formula, symmetry, case, functional, result, measured
kesterite ZnAg₂SiS₄, -, "temperature: 300, mass of: S, mass: 127.6", "Boltzmann equation in r²SCAN+rVV10, with S's mass set to 127.6", "share of the lattice thermal conductivity that is tunnelling between modes at 300 K by the Boltzmann equation in r2SCAN, with one element's mass changed 23.68 %; share of the heat-carrying phonons' scattering that is by four-phonon collisions at 300 K by the Boltzmann equation in r2SCAN, with one element's mass changed 31.3 %; free path beyond which half of the heat is carried at 300 K by the Boltzmann equation in r2SCAN, with one element's mass changed 3.8 nm; lattice thermal conductivity along a at 300 K by the Boltzmann equation in r2SCAN, with one element's mass changed 0.73 W/(m K); lattice thermal conductivity along b at 300 K by the Boltzmann equation in r2SCAN, with one element's mass changed 0.73 W/(m K); lattice thermal conductivity along c at 300 K by the Boltzmann equation in r2SCAN, with one element's mass changed 0.53 W/(m K)", -
CrPrSe₃, Pnma, -, "r²SCAN with the gap of HSE06, with independent particles", film's extinction coefficient k at 365 nm 1.40; film's refractive index n at 365 nm 3.35, -
AgLaSb₂, P4/nmm, -, r2SCAN meta-GGA, density 7.56 g/cm³; energy above competing phases -60 meV/atom; cohesive energy 3.82 eV/atom; states at Fermi level 0.17 per eV per atom, -
Sn3Se4, Pbam, -, r2SCAN meta-GGA, density 5.30 g/cm³; energy above competing phases 24 meV/atom; cohesive energy 3.26 eV/atom, -
NiCdF₆, R3̄, -, r²SCAN+U, shear modulus 22 GPa; Young's modulus 55 GPa, -
A15 SnTa₃ (310) surface, -, -, r2SCAN meta-GGA, work function 4.1 eV, -
Co5GaB2, Immm, -, r2SCAN meta-GGA, width of the hyperbolic range of photon energy 0.00 eV; chroma C* 6; lightness L* 78; redness a* 1; yellowness b* 6; least plasma energy over polarisations 4.33 eV, -
Ag₃GeTe₄, Pm3̄m, -, "r²SCAN+rVV10, with independent particles", film's extinction coefficient k at 248 nm 2.18; film's refractive index n at 248 nm 1.33, -
copper(II) chloride (CuCl₂), P1̄, -, r²SCAN+rVV10, largest atomic moment 0.51 μB; magnetisation 0.00 T; lead of parallel spins over the best other order -65 meV per magnetic atom, "CuCl2 (C2/m): ordered moment = 0.5 μB (for Cu, at 2 K, by neutron diffraction, on a powder)"
CoTe₆O₁₃, R3̄, -, r²SCAN+U, largest atomic moment 2.62 μB; magnetisation 0.00 T; lead of parallel spins over the best other order -3 meV per magnetic atom, -
BaGe₂P₂ (100) surface, P4₂mc, -, r²SCAN+rVV10, surface energy 0.8 J/m², -
FeSrN₂, P1̄, -, r2SCAN meta-GGA, density 4.96 g/cm³; energy above competing phases 36 meV/atom; cohesive energy 4.58 eV/atom, -
Hf2TlC, P63/mmc, -, "Ziman's formula (on r²SCAN's electron-phonon coupling, with PBEsol's spin-orbit correction)", "rise of the phonon-limited resistivity with temperature at 300 K in r2SCAN, with any correction for spin-orbit coupling 0.384 % per K", -
ilmenite-type sodium bismuthate, -, -, r²SCANh, static dielectric constant 9, -
MgZn3Te4, I-42m, "temperature: 300, mass of: Mg, mass: 65.4", "Boltzmann equation in r²SCAN+rVV10, with Mg's mass set to 65.4", "mean lattice thermal conductivity at 300 K by the Boltzmann equation in r2SCAN, with one element's mass changed 12.27 W/(m K); lattice thermal conductivity in its best direction at 300 K by the Boltzmann equation in r2SCAN, with one element's mass changed 12.44 W/(m K); lattice thermal conductivity in its worst direction at 300 K by the Boltzmann equation in r2SCAN, with one element's mass changed 11.94 W/(m K); ratio of the best direction's lattice thermal conductivity to the worst's at 300 K by the Boltzmann equation in r2SCAN, with one element's mass changed 1.04; mean lattice thermal conductivity with one isotope of each element at 300 K by the Boltzmann equation in r2SCAN, with one element's mass changed 12.63 W/(m K); mean width of the phonons, as a share of their frequency, at 300 K by the Boltzmann equation in r2SCAN, with one element's mass changed 1.08 %", -
Pd₄Zr₃Si₄, Immm, -, r2SCAN meta-GGA, "resistivity at 300 K of a square wire 8 nm wide in r2SCAN, with any correction for spin-orbit coupling 80.4 μΩ cm; Drude lifetime of the electrons at 300 K in r2SCAN, with any correction for spin-orbit coupling 32.7 fs; phonon-limited resistivity at 77 K by Ziman's formula in r2SCAN, with any correction for spin-orbit coupling 6.60 μΩ cm; plasma energy in r2SCAN, with any correction for spin-orbit coupling 1.78 eV; rise of the phonon-limited resistivity with temperature at 300 K 0.374 % per K; ratio of the highest to the lowest resistivity by direction in r2SCAN, with any correction for spin-orbit coupling 2.69", -
V₃TaO₆, R3, -, "Meep, on r²SCAN+U with the gap of HSE06", wire-grid extinction ratio at 193 nm 28.0 dB; wire-grid transmittance at 193 nm 27 %, -
AuCu3-type In₃Y, -, -, isotropic Eliashberg theory in r²SCAN, superconducting temperature by isotropic Eliashberg theory in r2SCAN 1.0 K, "superconducting temperature = 0.825 K (by heat capacity, on a single crystal)"
Ba2CuTeO6, I4/mmm, -, r²SCAN+U, density 6.85 g/cm³; energy above competing phases 7 meV/atom, -
ScCo, Pm-3m, (211) surface, r2SCAN meta-GGA, surface energy 2.1 J/m², -
barium tetragermanate (BaGe₄O₉), P321, -, HSE06 hybrid DFT, formation energy -2.0 eV per atom, -
Nd₃Te₄, I4/mmm, -, r2SCAN meta-GGA, density 6.19 g/cm³; energy above competing phases 39 meV/atom; states at Fermi level 0.30 per eV per atom, "Nd3Te4 (cubic, I-43d): density = 7.41 g/cm³ (theoretical density)"
W₂SrO₆, C2/m, -, r²SCANh, volume 14 Å³ per atom, -
ordered CdTe₀.₂₅S₀.₇₅ (112̄3) surface, R3m, -, r2SCAN meta-GGA, surface energy 0.5 J/m², -
Sc₂SiAs, Cmcm, -, r2SCAN meta-GGA, volume 19 Å³ per atom, -
SnIn₂Te, I4̄2d, -, r²SCAN+rVV10, bulk modulus 39 GPa, -
ZnKP, P6₃/mmc, -, DD-r²SCANH with spin-orbit coupling, excess of the least direct gap over the band gap by DD-r2SCANH 0.00 eV, -
ZrMgN₂, I4₁/amd, -, r²SCAN+rVV10, computed band gap 1.0 eV, -
In₂BP₃O₁₂ (101̄2) surface, P6₃/m, -, r2SCAN meta-GGA, surface energy 0.9 J/m², -
NiNdSiN (110) surface, P4/nmm, spin-unpolarized, DFT (PBEsol), work function 3.4 eV, -
PbZrO4, P2/c, -, HSE06 hybrid DFT, computed band gap 3.3 eV, -
Cu₃K₂Ge₄SiO₁₄, P1̄, -, r²SCAN+U, largest atomic moment 0.71 μB; magnetisation 0.00 T; lead of parallel spins over the best other order -1 meV per magnetic atom, -